Formula  Space group  System  Theory  Remark  Result  expt.
HfTi₂B₄  Immm  vanadium-for-titanium substitution, 1-in-10 replacement  r²SCAN+SOC  doubtful: it includes the strain energy of another functional's geometry  substitution energy 0.21 eV  -
ordered ZnSe₀.₁₂₅Te₀.₈₇₅  Pmm2  -  LDA  -  theoretical maximum gap around the Fermi energy 0.871 eV; theoretical HOMO-LUMO gap 0.871 eV  -
(11-20) ZrCrAlC surface  P-6m2  6.1 Å thin film  HSE06  doubtful: it includes the strain energy of another functional's geometry  specific surface energy 2.08 J/m^2  -
Ta₂CuCo₃Al₃  Amm2  -  PBEsol  -  E_form -0.30 eV/atom  -
Mg₂Ag₃PdAl₄  P1  -  r²SCAN  -  E_form -0.23 eV/atom  -
PdAu₂Sn₆  -  slab cut parallel to the (100) plane, slab thickness of about 10 Å, surface indexed in the ordered cell  TASK  doubtful  density of electronic states g(E) within roughly 0.2 eV on either side of the Fermi level 0.450 states/eV per atom  -
LaHf₂Pd₉  P4/mmm  gold-for-palladium substitution (site 1 of 4), 1-in-18 replacement  r²SCAN  -  density of electronic states g(E) within roughly 0.4 eV on either side of the Fermi level 0.113 states/eV per atom  -
Ti2CoNi2Si4  P3m1  -  SevenNet-0 (machine-learned potential)  -  elastic modulus C44 1.95 GPa; polycrystalline Poisson's ratio ν (Hill average) 0.452; longitudinal wave speed cL in a polycrystal 5.772 km/s; transverse elastic wave velocity in the polycrystal 1.711 km/s; Debye characteristic temperature from elastic data 241.9 K  -
Cr₂AsPS₈  Cm  -  r²SCAN  doubtful: it includes the strain energy of another functional's geometry  E_form -0.54 eV/atom  -
YScRuAg  P4mm  neutral interstitial yttrium, 32-atom host supercell  r²SCAN  -  max. displacement of host atoms 0.729 Å  -
AgGaTe₂  I-42d  -  HSE06  -  theoretical maximum gap around the Fermi energy 1.174 eV; theoretical HOMO-LUMO gap 1.174 eV  band gap = 1.32 eV (chalcopyrite, 298 K, direct)
TiGa  I41/amd  (001) surface, 4.8 Å film  HSE06  doubtful: it includes the strain energy of another functional's geometry  specific surface energy 1.55 J/m^2  -
(110) CaYPt₂ surface  Fm-3m  12.1 Å thin film  TM  -  theoretical energy band gap 0.00 eV  -
(100) RuFeSi surface  Cmcm  3.8 Å thin film  PBEsol  -  average distance from each atom to its closest neighbor 2.326 Å; film thickness (nucleus to nucleus) 2.787 Å; closest atom–atom distance 2.324 Å  -
(001) GdNbO₄ surface  P2/c  10.6 Å thin film  HSE03  -  theoretical energy band gap 4.80 eV  GdNbO4 (C2/c): optical gap = 4.93 eV (from a fit that allows for excitons, at an unstated temperature, by diffuse reflectance, on a powder)
ordered In₀.₁Ga₀.₁Al₀.₈As₀.₄Sb₀.₆  Pm  -  r²SCAN  -  directionally averaged hole effective mass (harmonic mean) 0.193 m0; median optical transition energy 4.113 eV; E_mix (ref. InAl₄As₂Sb₃ and GaAl₄As₂Sb₃, both R3m) 0.087 meV per atom  -
Ca₄GeS₅  -  slab cut parallel to the (100) plane, ca. 9 Å thick, in the ordered crystal's own setting, outermost Ca sites occupied by Pb  HSE06  -  VBM depth below vacuum 4.74 eV  -
VSe2  R3m  -  r²SCAN+D3(BJ)  -  maximum atom-resolved spin moment 1.103 Bohr magnetons  -
ordered HfSnS₂.₅Se₁.₅  P3m1  aluminum-for-tin substitution (next to 3 S and 3 Se), 1-in-6 replacement  r²SCAN+D3(BJ)  doubtful  total magnetic moment per cell 0.132 Bohr magnetons; maximum atom-resolved spin moment 0.034 Bohr magnetons  -
ordered PdTeSe₀.₅S₀.₅  -  bromine-for-selenium substitution in a sheet, 1-in-4 replacement  optB88-vdW  doubtful  work function Φ 6.08 eV  -
(100) Pd₅Au₂Zn₂ surface  C2/m  11.2 Å thin film  r²SCAN+SOC  -  specific surface energy 1.52 J/m^2  -
Ta₃Mo₃CN₃  P4mm  tungsten-for-molybdenum substitution (next to 2 N), 1-in-12 replacement  r²SCAN+SOC  -  density of electronic states g(E) within roughly 0.4 eV on either side of the Fermi level 0.377 states/eV per atom  -
La₂Mn₂Rh₃B₄  Fmmm  -  PBEsol+DMFT  -  largest long-lived d-shell local moment in the paramagnetic state 1.772 Bohr magnetons; maximum equal-time d-shell moment 2.456 Bohr magnetons  -
(100) BaPtIn₃ surface  I4mm  4.8 Å thin film  PBEsol  -  density of electronic states g(E) within roughly 0.2 eV on either side of the Fermi level 0.785 states/eV per atom  -
CaNi₂P₂O₈  R-3  neutral oxygen vacancy (3-fold site), 52-atom host supercell  HSE06  -  theoretical maximum gap around the Fermi energy 4.040 eV; theoretical HOMO-LUMO gap 4.040 eV; total magnetic moment per cell 0.000 Bohr magnetons; maximum atom-resolved spin moment 1.757 Bohr magnetons  -
Sn₂SiTeSe₂S  Cm  -  PET-OMat-S (machine-learned potential)  -  E_form -0.36 eV/atom  -
Ca4LaB3O10  Cm  Cl substituting for O (site 2 of 6), 1 in 20  r²SCAN+D3(BJ)-ATM  -  substitution energy 4.97 eV  -
(10-11) La₆NbO₁₂ surface  R-3  13.2 Å thin film  optPBE-vdW  -  work function Φ 5.52 eV  -
ordered Sc₀.₂₅In₀.₃₇₅Ga₀.₃₇₅N  Cm  neutral indium vacancy (site 2 of 3), 32-atom host supercell  HSE06  -  theoretical maximum gap around the Fermi energy 1.286 eV; theoretical HOMO-LUMO gap 1.286 eV; total magnetic moment per cell 3 Bohr magnetons; maximum atom-resolved spin moment 0.724 Bohr magnetons  -
Co₂IrPdSi₂  P-4m2  -  r²SCAN  -  a 3.855 Å; lattice parameter c 5.457 Å; crystallographic density Dx 9.678 g/cm³; average distance from each atom to its closest neighbor 2.354 Å; average distance between Ir and its 4 nearest neighbours 2.339 Å  -
6R-TaS₂  -  platinum-for-tantalum substitution (site 1 of 2), 1-in-8 replacement  r²SCAN+SOC  doubtful: it includes the strain energy of another functional's geometry  substitution energy 3.13 eV  -
LiCoC₄O₄  P-43m  boron-for-carbon substitution, 25% B-doped  sX-LDA  -  theoretical HOMO-LUMO gap 1.809 eV; total magnetic moment per cell 1 Bohr magnetons; maximum atom-resolved spin moment 1.912 Bohr magnetons  -